First-principles data

Formula; Symmetry; Case; Theory; Remark; Result; measured
W2TiVO8; Immm; -2.4% biaxial strain in the (001) plane; HSE06 hybrid DFT; not the ground state; largest atomic spin magnetic moment 1.461 μ_B; -
orthorhombic ordered Sn₀.₅Ge₀.₅; #44; -; r2SCAN meta-GGA; -; density of states N(E) averaged over approximately EF ± 0.2 eV 0.057 states/eV per atom; -
trigonal Hg1 Sb2 Sn1 Te5; #156; -; rev-vdW-DF2; -; "calculated density 7.047 g/cm³; mean NN distance 3.075 angstrom; a 4.402 angstrom; c-axis length 16.86 angstrom; average nearest-neighbor distance at the 6-coordinate Sn site 3.143 angstrom"; -
rhombohedral Cl1 N1 Sn1 Sr1; #160; -; PET-MAD-S 1.6 (machine-learned potential); -; V/N 23.6 Å³ per atom; -
BiSb3Te6; -; sheet; DFT-LDA; -; electron affinity χ 4.49 eV; -
Ti2HfTa2Si5; R3m; -; PBE+SOC; doubtful: it includes the strain energy of another functional's geometry; enthalpy of formation -0.31 eV per atom; -
monoclinic C1 Cr1 N1 Ti1; #8; [010] axis strained uniaxially by +3.6%; DFT (PBE); -; "d_max from C to its first coordination shell 2.158 angstrom; avg. transverse strain εT -0.743 %"; -
HgCl; I4/mmm; -; rev-vdW-DF2; -; V/N 27.9 Å³ per atom; volume = 27.35 Å³/atom (diffraction)